Calculations on a (0001)-oriented surface of InHf4N3 (indium hafnium nitride) in #194 (sites: 1) with RPA, on RPBE's structures yield a RPA adsorption energy of H of -1.24 eV, a RPA adsorption energy of N of -2.59 eV and a hydrogen adsorption energy minus nitrogen adsorption energy within the random-phase approximation (RPA) of 1.35 eV.
With DD-RSH-CAM with spin-orbit coupling, we obtain for CsBiO2 (cesium bismuth oxide) in #15 a calculated E_g^dir − E_g (DD-RSH-CAM) of 0.01 eV.
With r2SCAN, we obtain for the (111) surface of RuH in Fm-3m a surface formation energy of 1.77 J m⁻².
Calculations on LiHf2Al5 intermetallic in #55 with r2SCAN yield a transport spin polarization (negative if minority spins dominate) of 0.00 %, a minimum plasma frequency over all directions of 4.83 eV, a maximum plasma frequency over all directions of 5.09 eV, a ρ_0λ of 16.8 10⁻¹⁶ Ω m², a ρ × λ (best axis) of 15.4 10⁻¹⁶ Ω m² and a resistivity times electron mean free path along the axis where the product is largest of 17.9 10⁻¹⁶ Ω m².
With r2SCAN, we obtain for Pt2Ge5 in C2/c a density ρ of 10.06 g cm⁻³, a ΔE vs. competing phases of 113 meV/atom, an E_coh per atom of 4.57 eV atom⁻¹ and a N(E_F) of 0.22 per eV per atom.
Calculations on a (100)-oriented surface of La4Sb3O4 in #38 with r2SCAN+rVV10 (remark: perhaps lowered by a distortion) yield a surface formation energy of 0.92 J m⁻².
With r2SCAN, we obtain for CeNiCuGe2 in P4/nmm (remark: the magnetic order is undecided) a maximum local moment m_max of 0.82 μ_B, a spontaneous magnetization of 0.00 T and a modulus of the electron spin polarization P(E_F) of 0.00 %.
With r2SCAN, we obtain for a (11-1)-oriented surface of Ti5Te8 (titanium telluride) in #12 a surface formation energy of 0.27 J m⁻².
Calculations on sphalerite ZnSe with r2SCAN yield a density ρ of 5.27 g cm⁻³ and an E_coh per atom of 2.85 eV atom⁻¹. In experiments on it, the density is 5.266 g/cm³ and the cohesive energy is 2.7 eV per atom (zincblende).
With r2SCAN+rVV10, we obtain for a neutral calcium vacancy (V(Ca)) in Ca3Bi2O (calcium bismuth oxide) in #63 (Ca-rich growth conditions) an E_form of 3.23 eV.
Calculations on boron substituting for silicon (B(Si)) in 8H-SiC in #186 with the study of a defect (r2SCAN, against HSE06's band edges, with one trapped carrier's self-interaction removed) yield a dopant formation energy at mid-gap of 1.64 eV.
Calculations on α-InCuSe2 with r2SCAN yield a volume per atom of 24.5 Å^3/atom. When it is measured, the volume is 24.30 Å³/atom (293 K, diffraction).
Calculations on Ta4Sn intermetallic in #12 with r2SCAN yield a K_0 of 180 GPa.
Calculations on Zr4Co2Cd2In3 in P2/m with r2SCAN yield a K_0 of 94 GPa.
With DD-r2SCANH with spin-orbit coupling, we obtain for CdZn3S4 in P-43m an offset of the lowest direct gap above the band gap computed with DD-r²SCANH of 0.00 eV.
Calculations on a (011)-oriented surface of Ga7TiB8F32 in #1 with r2SCAN (remark: perhaps lowered by a distortion) yield a surface formation energy of 0.12 J m⁻².
Calculations on Sr5Si2N6 in #19 with r2SCAN yield a volume per atom of 16.4 Å^3/atom.
With r2SCAN, we obtain for a (10-10)-oriented surface of Zr6NiBi2 intermetallic in #189 (non-spin-polarized) a surface formation energy of 1.38 J m⁻².
Calculations on MgAl2Te4 (magnesium aluminum telluride) in #82 with HSE06 yield a calculated smallest direct band-gap energy E_g,dir of 2.99 eV and a calculated energy gap including spin-orbit interaction of 2.66 eV.
Calculations on Bi2SbTe in R-3m with r2SCAN+rVV10 yield a net magnetic moment μ of 0.00 μB per atom.
With HSE06, we obtain for CaMnI4 (calcium manganese iodide) in #12 a calculated smallest direct band-gap energy E_g,dir of 3.90 eV.
With r2SCAN, we obtain for V6SiC3 in #11 a surface energy of the most stable facet and termination of 2.32 J m⁻² and a work function Φ for the most stable facet and termination of 4.30 eV.
Calculations on Co2Cu3 in R-3m with r2SCAN yield a mean formation energy of a set of vacancies of 1.44 eV.
Calculations on ScMo2O6 (scandium molybdenum oxide) in #4 with r2SCAN+U yield a maximum local moment m_max of 1.05 μ_B and a spontaneous magnetization of 0.00 T.
With HSE06, we obtain for Hf8Te7Se32S in #12 a calculated bandgap of 0.92 eV.
With r2SCAN, we obtain for the (215) surface of Hf4TaOs5 in P4/mmm a surface formation energy of 2.88 J m⁻².
With a hybrid's calculation of manganese's light (HSE06 ΔSCF on r2SCAN+U's structure, scaled to measurement), we obtain for MgTlF3 fluoroperovskite a Mn²⁺ emission energy of 2.252 eV.
With r2SCAN, we obtain for the (100) surface of orthorhombic LaFeO3 in Pnma a surface formation energy of 1.14 J m⁻².
With HSE06, we obtain for ZnMo2O7 (zinc molybdenum oxide) in #4 a calculated smallest direct band-gap energy E_g,dir of 4.86 eV and a calculated energy gap including spin-orbit interaction of 4.84 eV.
With r2SCAN, we obtain for P2O5 in Fdd2 a volume per atom of 12.7 Å^3/atom. When it is measured, the volume is 12.45 Å³/atom (diffraction).
With RPBE, we obtain for a (130)-oriented surface of Ti4SiC2 in #63 a H adsorption energy (RPBE) of -1.08 eV, a N adsorption energy (RPBE) of -1.71 eV and a RPBE adsorption energy difference E_ads(H) − E_ads(N) of 0.629 eV.
Calculations on the (201) surface of Ca8Mg8SbO4(AsO4)7F8 in C2 with r2SCAN (remark: may be polar) yield a surface formation energy of 0.81 J m⁻².